Calculated properties

InAu2LaO4 (No. 12) by HSE => volume 17 Å³ per atom
C10H6Br2AgI4N2 (No. 2), at a pressure of 2 GPa by rVV10 => volume 16 Å³ per atom
CrNb2Ti2N5 (No. 166), R-3m site ordering, fraction of unlike pairs = 14% by GGA-PBEsol => volume 10 Å³ per atom
La2S2HF (Ama2) by PET-MAD-S 1.6+D3(BJ) (machine-learned potential) => volume 19 Å³ per atom
Ni4Pt3 (No. 71), alternating spin-up and spin-down (110) planes by GGA-PBEsol => volume 12 Å³ per atom
Pb5SO8 (P21/c) by r²SCAN => volume 18 Å³ per atom [measured: volume 17.52 Å³/atom (diffraction)]
SnPt4Sr (No. 216) by GGA-PBEsol => volume 19 Å³ per atom
B8N2AsP3Sb2 (No. 5) by GGA-PBEsol => volume 11 Å³ per atom
Al5PtNi2 (I4/mmm) by HSE => volume 13 Å³ per atom
Ba2TiSnO6 (Pmm2) by r²SCAN => volume 14 Å³ per atom
Ge2Sn3S6Se4 (P3m1) by vdW-DF2 => volume 26 Å³ per atom
GePtS2Te2 (No. 164) by r2SCAN+rVV10 => volume 22 Å³ per atom
Al4GaP4As (No. 82) by r²SCAN => volume 21 Å³ per atom
Ni5Pt2Fe2Mn (No. 123), +1% axial strain in the [100] direction by GGA-PBEsol => volume 12 Å³ per atom
Nb5Si3 (I4/mcm) by MACE-MPA-0 (machine-learned potential) => volume 16 Å³ per atom [measured: volume 16.03 Å³/atom (diffraction)]
orthorhombic-I HfO2 by r²SCAN => volume 11 Å³ per atom [measured: volume 11.04 Å³/atom (diffraction)]